Simulation summary

At the r²SCAN+rVV10 level, RbCuFeS<sub>2</sub> (space group #119) shows a site magnetic moment (max.) of 3.09 Bohr magnetons, a magnetisation μ<sub>0M</sub> of 0.00 T and an energy of the lowest non-ferromagnetic order relative to the ferromagnetic state of -25 meV per magnetic atom. According to r²SCAN+rVV10, Mn<sub>2</sub>SeS (space group #187) has a site magnetic moment (max.) of 4.24 Bohr magnetons, a magnetisation μ<sub>0M</sub> of 0.00 T and an energy of the lowest non-ferromagnetic order relative to the ferromagnetic state of -213 meV per magnetic atom. At the DFT (r2SCAN) level, Mn<sub>4</sub>Cu<sub>2</sub>CdP<sub>4</sub> (space group #25) shows a site magnetic moment (max.) of 3.79 Bohr magnetons, a magnetisation μ<sub>0M</sub> of 0.00 T, an abs(P(E<sub>F</sub>)) of 94 % and an energy of the lowest non-ferromagnetic order relative to the ferromagnetic state of -415 meV per magnetic atom. According to DFT (r2SCAN), La<sub>4</sub>Cu<sub>3</sub>RhO<sub>12</sub> (space group #2) has a site magnetic moment (max.) of 0.77 Bohr magnetons, a magnetisation μ<sub>0M</sub> of 0.10 T and an abs(P(E<sub>F</sub>)) of 99 %. As measured, UFe4Al8 (I4/mmm) has an ordered moment of 1.08 μB (single crystal, for Fe, 4.2 K, single-crystal neutron diffraction). According to DFT (PBE), tetragonal UFe₄Al₈ (space group I4/mmm) has a site magnetic moment (max.) of 1.95 Bohr magnetons, a magnetisation μ<sub>0M</sub> of 0.20 T, an abs(P(E<sub>F</sub>)) of 55 % and an energy of the lowest non-ferromagnetic order relative to the ferromagnetic state of -24 meV per magnetic atom. According to r²SCAN+U, Y<sub>2</sub>CrO<sub>4</sub> (space group #71) has a site magnetic moment (max.) of 2.93 Bohr magnetons, a magnetisation μ<sub>0M</sub> of 0.00 T and an energy of the lowest non-ferromagnetic order relative to the ferromagnetic state of -133 meV per magnetic atom. At the DFT (r2SCAN) level, Li<sub>4</sub>CaZnFe<sub>4</sub>O<sub>10</sub> (space group #1) shows a site magnetic moment (max.) of 3.59 Bohr magnetons, a magnetisation μ<sub>0M</sub> of 0.00 T and an energy of the lowest non-ferromagnetic order relative to the ferromagnetic state of -263 meV per magnetic atom. At the r²SCAN+U level, Na<sub>2</sub>FeF<sub>6</sub> (space group #162) (remark: the magnetic order is undecided) shows a site magnetic moment (max.) of 3.29 Bohr magnetons, a magnetisation μ<sub>0M</sub> of 0.00 T and an energy of the lowest non-ferromagnetic order relative to the ferromagnetic state of -1 meV per magnetic atom. At the DFT (r2SCAN) level, cubic LaRuCdH₆ (space group F4̄3m) (remark: the magnetic order is undecided) shows a site magnetic moment (max.) of 0.12 Bohr magnetons, a magnetisation μ<sub>0M</sub> of 0.08 T, an abs(P(E<sub>F</sub>)) of 26 % and an energy of the lowest non-ferromagnetic order relative to the ferromagnetic state of 1 meV per magnetic atom. At the DFT (r2SCAN) level, K<sub>2</sub>HgPdF<sub>6</sub> (space group #14) shows a site magnetic moment (max.) of 1.36 Bohr magnetons, a magnetisation μ<sub>0M</sub> of 0.00 T and an energy of the lowest non-ferromagnetic order relative to the ferromagnetic state of -29 meV per magnetic atom. At the DFT (PBE) level, KCu<sub>2</sub>CrCl<sub>6</sub> (space group #148) shows a site magnetic moment (max.) of 2.73 Bohr magnetons, a magnetisation μ<sub>0M</sub> of 0.00 T and an energy of the lowest non-ferromagnetic order relative to the ferromagnetic state of -1 meV per magnetic atom. Experimentally, MnCoNiAl (alloy, Pm-3m) has a saturation moment per atom of 1.17 μB (0 K, VSM at 1.5 T). According to DFT (r2SCAN), MnCoNiAl (space group #216) has a site magnetic moment (max.) of 3.34 Bohr magnetons, a magnetisation μ<sub>0M</sub> of 1.24 T, an abs(P(E<sub>F</sub>)) of 100 % and an energy of the lowest non-ferromagnetic order relative to the ferromagnetic state of 149 meV per magnetic atom.